tetragonal EuVO4 (I41/amd): calculated and measured properties

### Highest zone-center phonon (calculated without LO-TO splitting)
| source | value | notes |
|---|---|---|
| r2SCAN | 894 cm⁻¹ | calculated |
| expt. | 871 cm⁻¹ | Raman |
| expt. | 878 cm⁻¹ | at 77 K, by Raman scattering, on a single crystal |
| expt. | 877.8 cm⁻¹ | 77 K, Raman scattering |

### Lattice constant a
| source | value | notes |
|---|---|---|
| rVV10 | 7.317 Å | calculated |
| PBEsol | 7.235 Å | calculated |
| PBE0 | 7.243 Å | calculated |
| BEEF-vdW | 7.406 Å | calculated |
| optB88-vdW | 7.292 Å | calculated |
| r2SCAN | 7.25 Å | calculated |
| optB86b-vdW | 7.271 Å | calculated |
| RPBE | 7.442 Å | calculated |
| HSE06 | 7.244 Å | calculated |
| LDA | 7.145 Å | calculated |
| B3LYP | 7.302 Å | calculated |
| r2SCAN+rVV10 | 7.216 Å | calculated |
| AM05 | 7.262 Å | calculated |
| PBE | 7.339 Å | calculated |
| expt. | 7.236 Å | tetragonal zircon-type, 300 K, powder XRD |

### Bulk modulus
| source | value | notes |
|---|---|---|
| r2SCAN | 124 GPa | calculated |
| expt. | 119 GPa | powder, high-pressure X-ray diffraction in methanol-ethanol-water |

### Static dielectric constant
| source | value | notes |
|---|---|---|
| r2SCAN and HSE06 | 15.1 | calculated |
| expt. | 11.6 | polycrystal, microwave dielectric measurement |

### Lattice constant c
| source | value | notes |
|---|---|---|
| PBEsol | 6.324 Å | calculated |
| PBE | 6.412 Å | calculated |
| HSE06 | 6.34 Å | calculated |
| rev-vdW-DF2 | 6.391 Å | calculated |
| r2SCAN | 6.36 Å | calculated |
| r2SCAN0 | 6.331 Å | calculated |
| optB86b-vdW | 6.387 Å | calculated |
| HSEsol | 6.29 Å | calculated |
| r2SCAN+rVV10 | 6.349 Å | calculated |
| PBE0 | 6.34 Å | calculated |
| vdW-DF3-opt2 | 6.384 Å | calculated |
| LDA | 6.261 Å | calculated |
| r2SCAN+D3 | 6.349 Å | calculated |
| vdW-DF2 | 6.563 Å | calculated |
| expt. | 6.366 Å | powder XRD at ambient conditions |
| expt. | 6.36 Å | powder XRD |
| expt. | 6.367 Å | zircon |